Computed values

When SnLi2GeTe4 (space group Fmm2, No. 42) is calculated with PET-OMat-S (machine-learned potential), the mean atomic volume is 32.0 Å³/atom.
When CoTi2 (space group I4/mcm, No. 140) is calculated with LDA, the density of states within about 0.2 eV of the Fermi energy is 1.392 states/eV per atom.
When BaS2 (space group I4/mcm, No. 140) (+1.5% biaxial strain in the (001) plane) is calculated with DD-r²SCANH, the calculated E_g^dir is 3.362 eV.
When RhRu5 (space group P-62m, No. 189) is calculated with PBEsol, the density of states within about 0.2 eV of the Fermi energy is 0.801 states/eV per atom, the orientationally averaged unscreened plasma frequency is 6.739 eV, the ab-plane unscreened plasma frequency is 6.389 eV, the c-axis Drude plasma frequency is 7.389 eV, the ρ × λ (directional average) is 6.207 10⁻¹⁶ Ω m² and the (ρλ)_ab is 6.989 10⁻¹⁶ Ω m².
We ran r2SCAN on B2 RuTi and found that its volumetric mass density is 8.542 g/cc, its average nearest-neighbor distance ⟨d_NN⟩ is 2.659 Å, its a is 3.071 Å and its mean Ti-site bond distance (CN = 8) is 2.659 Å. Experiment gives RuTi (Pm-3m) a = 3.067 Å (B2).
When CsRbGa2O4 (space group I-4) is calculated with r²SCAN+D4, the static dielectric constant κ is 9.9.
We ran WC on AgCaAs (space group F-43m, No. 216) and found that its mean atomic volume is 22.6 Å³/atom. Experiment gives AgCaAs (P-62m) a volume of 21.32 Å³/atom (diffraction).
When AlKSiO4 (space group I-4, No. 82) is calculated with r2SCAN, the mean atomic volume is 15.4 Å³/atom. As measured, AlKSiO4 (P63) has a volume of 14.35 Å³/atom (diffraction).
We ran LDA on Li2PdBa (space group R-3m, No. 166) and found that its density of states within about 0.2 eV of the Fermi energy is 0.639 states/eV per atom and its average Fermi velocity is 3.154 10⁵ m/s.
When wurtzite ZnS (space group P63mc) (+4.5% shear strain between [1-100] and [0001]) is calculated with HSE06, the average nearest-neighbor distance ⟨d_NN⟩ is 2.343 Å, the min. S–1NN distance is 2.342 Å and the largest S–ligand distance in the first coordination shell is 2.359 Å.
We ran HSE06 on Ga2Se3 (space group I41md, No. 109) and found that its calculated electronic band gap is 2.76 eV. Experiment gives Ga2Se3 (β, Cc) a band gap of 1.96 eV (300 K, indirect, electroabsorption).
When AuZr2 (space group I4/mcm, No. 140) is calculated with HSE06 (remark: doubtful: it includes the strain energy of another functional's geometry), the formation energy per atom is -0.33 eV/atom.
We ran HSE06 on Cu2In2SeSTe2 (space group C2) and found that its electron effective mass is 0.10 mₑ.
When Mo2VWS8 (space group P-6m2, No. 187) (on the lattice of WHfMo2S8) is calculated with rVV10 (remark: without LO-TO splitting), the highest Γ-point phonon frequency is 424 cm⁻¹.
We ran PET-OMat-S (machine-learned potential) on NbAu3 (space group P63/mmc) and found that its mean atomic volume is 18.0 Å³/atom.
We ran PET-OMAD-S (machine-learned potential) on ZnMgSi (space group P-62m, No. 189) and found that its formation energy per atom is -0.01 eV/atom.